Computed values

At the PBE level, Al<sub>2</sub>MoTi [No. 123] shows a heat of formation of -0.2 eV atom⁻¹.

At the PET-OMAD-S (machine-learned potential) level, AlTa<sub>6</sub>Sb [No. 200] shows a heat of formation of -0.2 eV atom⁻¹.

At the LDA level, InSe (indium monoselenide) [No. 140] shows a heat of formation of -0.4 eV atom⁻¹. Experiment gives InSe (R3m) a formation enthalpy of -118 kJ/mol (powder, 298 K, standard enthalpy from Barin's thermochemical tables).

According to LDA, cubic BTO [No. 221] (remark: doubtful: it includes the strain energy of another functional's geometry) has a heat of formation of -3.5 eV atom⁻¹. Measurements on BaTiO3 (P4mm) find a formation enthalpy of -3.4405 eV/atom (298 K).

At the r²SCAN+rVV10+SOC level, ordered Cd<sub>0.5</sub>Hg<sub>0.5</sub>S [No. 166] (remark: doubtful: it includes the strain energy of another functional's geometry) shows a heat of formation of -0.4 eV atom⁻¹.

At the PET-MAD-S 1.6 (machine-learned potential) level, GaAl2B3Sb6 [P3m1] shows a heat of formation of 0.2 eV atom⁻¹.

According to r2SCAN, Sn<sub>2</sub>SrPbSe<sub>6</sub> [No. 44] has a heat of formation of -0.7 eV atom⁻¹.

At the rSCAN level, CdSn<sub>2</sub>SeTe<sub>2</sub> [No. 156] (remark: doubtful: it includes the strain energy of another functional's geometry) shows a heat of formation of -0.3 eV atom⁻¹.

According to PET-OMat-S (machine-learned potential), Mg2SSe [R3m] has a heat of formation of -1.3 eV atom⁻¹.

According to PBE+D3, CdSnO<sub>3</sub> (cadmium metastannate) [No. 12] (remark: doubtful: it includes the strain energy of another functional's geometry) has a heat of formation of -1.3 eV atom⁻¹.

At the PET-OMAD-S (machine-learned potential) level, Sc2Zn2CP2 [P-6m2] shows a heat of formation of -0.5 eV atom⁻¹.

At the r²SCAN+rVV10 level, Ba3Ti2PbO9 [Cmmm] (remark: doubtful: it includes the strain energy of another functional's geometry) shows a heat of formation of -3.0 eV atom⁻¹.

At the PBE+D3(BJ) level, SnCdO<sub>2</sub> [No. 99] shows a heat of formation of -1.0 eV atom⁻¹.

According to r2SCAN, NiPtAg2Au4 [P4/mmm] (remark: doubtful: it includes the strain energy of another functional's geometry) has a heat of formation of 0.0 eV atom⁻¹.

According to MACE-MPA-0 (machine-learned potential), ReWSe<sub>4</sub> [No. 11] (remark: doubtful: it includes the strain energy of another functional's geometry) has a heat of formation of -0.4 eV atom⁻¹.

At the MACE-MPA-0 (machine-learned potential) level, HfTa [C2/m] shows a heat of formation of 0.1 eV atom⁻¹.